Calculations on GaOsSc2 (P4/mmm, no. 123) with DFT-r2SCAN yield a mass density of 8.27 g/cm3, a formation energy ΔEcp relative to the most competing phases of -31 meV atom⁻¹, a cohesion energy of 5.40 eV/atom and a density of states at the Fermi energy of 0.33 per eV per atom.

With r2SCAN+rVV10, we obtain for Tl2Mo2TeO9 (C2/c) a volume per atom of 15.7 Å3/atom.

Calculations on the (201) facet of MgY2Ge2 (P4/mbm, no. 127) with DFT-r2SCAN yield a work function of 3.70 eV.

As measured, Ta2B (I4/mcm) has a volume of 13.56 Å³/atom (diffraction). Calculations on Ta2B (ditantalum boride) (I4/mcm, no. 140) with DFT-r2SCAN yield a volume per atom of 13.6 Å3/atom.

In the lab, MoO3 (Pnma) shows a volume of 12.69 Å³/atom (diffraction). With r2SCAN+U, we obtain for MoO3 (molybdenum trioxide) (P-62m, no. 189) a volume per atom of 44.9 Å3/atom.

With DFT-r2SCAN, we obtain for HgNd2O4 (C2/m, no. 12) (remark: 4f moments left out) a net magnetization of 0.00 Bohr magnetons per atom.

With DFT-HSE06, we obtain for ordered Ge0.75Si0.25O2 (P3221, no. 154) a net magnetization of 0.00 Bohr magnetons per atom.

Calculations on Rh13Ru3 (Amm2, no. 38) with DFT-r2SCAN yield a rigidity modulus of 176 GPa and a tensile modulus of 441 GPa.

Calculations on the (001) facet of orthorhombic strontium zirconate (Pnma, no. 62) with the study of adsorption in HSE06 (starting from r2SCAN's structures) yield a hybrid-DFT (HSE06) adsorption energy for *H of 0.85 eV.

Calculations on the (114) surface of HfVAs (I4/mmm) with DFT-r2SCAN yield a work function of 3.85 eV.

Calculations on CoTcTi2 (Fm-3m, no. 225) with DFT-r2SCAN yield a minimum site-exchange energy of two unlike atoms of 0.22 eV.

With DFT-r2SCAN, we obtain for the (11-2) facet of Co2P (dicobalt phosphide) (P-6, no. 174) a surface formation energy of 1.71 J/m2.